Formula & Symmetry & Case & Method & Calculated band gap [eV] & lab value \\
\hline
8H-SiC & P63mc & +1.5% uniaxial strain along [1-100] & r²SCAN0 & 3.5 & unstrained SiC (8-layer polytype, P63mc): band gap 2.8 eV (optical) \\
diamond (carbon) & - & - & r²SCAN+rVV10 & 4.3 & band gap 5.47 eV (diamond) \\